- ordered AgIn0.5Al1.5 [#42]: GGA-PBEsol volume per atom 18 A^3/atom
- cubic strontium fluoride: PBE0@PBE computed Eg (direct) 9.685 eV
- scandium zinc aluminum carbide ScZnAlC2 [#115], at 12 GPa: MACE-MPA-0 (machine-learned potential) volume per atom 12 A^3/atom
- rutile stannic oxide: rigid-ion Morse (force field) (remark: without LO-TO splitting) ω_max(Γ) 857 cm⁻¹ [lab value: highest zone-centre phonon = 781 cm⁻¹ (Raman)]
- tin silicide SnSi5 [#44]: BLYP volume per atom 24 A^3/atom
- rock salt magnesia: MACE-MPA-0 (machine-learned potential) bulk modulus B 148 GPa [lab value: bulk modulus = 160 GPa (cubic)]
- In4Ga4P5As3 [Cm], Cm order with 50% unlike pairs: GGA-PBE enthalpy of formation -0.3 eV atom⁻¹
- Co2InNi intermetallic [#65]: revTPSS net magnetic moment μ 0.8 μB/atom
- ordered In0.5Ga0.5S0.25Se0.75 [#156]: PBE+D3(BJ) unit-cell edge length a 3.847 angstrom, length of lattice vector c 16.26 angstrom, density 5.086 g/cc, average distance from each atom to its closest neighbor 2.542 angstrom
- cesium titanium fluoride Cs3TiF7 [#127], +2.4% biaxial strain in the (001) plane, other dimensions held: PET-MAD-S 1.6 (machine-learned potential) strain energy 3.661 meV per atom, mean in-plane stress (negative in compression) 1.129 GPa
- ordered AlSe0.75S0.25 [#187]: PET-MAD-S 1.6+D3(BJ) (machine-learned potential) bulk modulus B 32 GPa
- ordered In0.2Al0.8Sb [#160]: PET-OMAD-S (machine-learned potential) enthalpy of formation -0.1 eV atom⁻¹
- scandium indium nitride Sc2InN3 [#139], -2.25% uniaxial strain along [001]: GW (G0W0@PBE) computed VBM–CBM gap 1.5 eV
- Ba3SnTi2O9 [Amm2]: HSE (remark: doubtful: the step to a band edge, which was taken from another method's bands, may not hold here) computed VBM–CBM gap 3.8 eV
- ordered Cd0.6Hg0.4Te [#160], +1% biaxial strain in the (100) plane: GGA-PBE volume per atom 37 A^3/atom
- europium cadmium oxide Eu3CdO4 [#221]: r²SCAN average DOS within approximately ±0.2 eV of the Fermi level 0.809 states/eV per atom, spin polarization ratio near the Fermi energy 92.28 %, max. atomic spin moment ms 6.613 μB
- Cr4MnFeB4 [P4/m]: SevenNet-l3i5 (machine-learned potential) enthalpy of formation -0.5 eV atom⁻¹
- CdGa2O4 [Cc]: SevenNet-l3i5 (machine-learned potential) bulk modulus B 65 GPa
- ordered Cd0.125Zn0.875Te [#160]: bond-order (force field) lowest Γ-point phonon frequency excluding acoustic modes (imaginary reported as negative) 20.98 cm⁻¹
- barium zinc silicide BaZn4Si3 [#123]: GGA-PBE density 5.186 g/cc, average distance from each atom to its closest neighbor 2.651 angstrom, unit-cell edge length a 4.473 angstrom, length of lattice vector c 7.733 angstrom, mean bond length between the Zn site and its 11 nearest neighbours 2.952 angstrom
- ordered Hf0.25Ti0.5Zr0.25Si [#47], on the lattice of HfTi2VSi4: r²SCAN average distance from each atom to its closest neighbor 2.597 angstrom, mean bond length between the Zr site and its 12 nearest neighbours 2.777 angstrom
- ordered Cd0.8Zn0.2S0.4Se0.6 [#44]: AM05 enthalpy of formation -0.6 eV atom⁻¹
- V2C (divanadium carbide) [#164]: AM05 average DOS within approximately ±0.2 eV of the Fermi level 0.515 states/eV per atom, average vF 2.126 10⁵ m/s
- calcium niobium oxide Ca4Nb2O9 [#164]: SevenNet-l3i5 (machine-learned potential) lowest Γ-point phonon frequency excluding acoustic modes (imaginary reported as negative) -214.9 cm⁻¹
- barium calcium tin oxide Ba2CaSn3O9 [#65], on the lattice of Ba2CaTi3O9: LAK computed Eg (direct) 3.336 eV
- iron cobalt telluride FeCoTe2 [#44], +1.2% biaxial strain in the (001) plane: GGA-PBEsol unit-cell edge length a 3.981 angstrom, lattice parameter b 10.32 angstrom, length of lattice vector c 6.754 angstrom, density 8.852 g/cc, average distance from each atom to its closest neighbor 2.531 angstrom, minimum first-shell distance around Te 2.556 angstrom
- YAl3Sb4 [Pmm2]: GGA-PBEsol (remark: doubtful: it relaxed to a cell whose proportions differ from the given one's by over 8%) volume per atom 29 A^3/atom
- A-type yttrium(III) oxide [#164], +2% biaxial strain in the (11-20) plane: GW (G0W0@PBEsol) computed VBM–CBM gap 5.9 eV [lab value: unstrained Y2O3 (cubic, Ia-3): band gap = 5.6 eV]
- ordered GeS0.2Se0.2Te0.6 [#107]: DFT-LDA enthalpy of formation -0.2 eV atom⁻¹
- ZrO2 (zirconium oxide) [#137], -1.6% uniaxial strain along [100]: GGA-PBEsol (remark: without LO-TO splitting) ω_max(Γ) 649 cm⁻¹ [lab value: unstrained ZrO2 (tetragonal, P42/nmc): highest zone-centre phonon = 648 cm⁻¹ (powder, Raman spectroscopy)]
- PbTe (lead(II) telluride) [#225], at 4 GPa: WC volume per atom 31 A^3/atom [lab value: PbTe (Fm-3m) at ambient pressure: volume = 33.90 Å³/atom (diffraction)]
- δ′-Ti2N [I41/amd], -0.8% biaxial strain in the (001) plane: GGA-PBE computed VBM–CBM gap 0.0 eV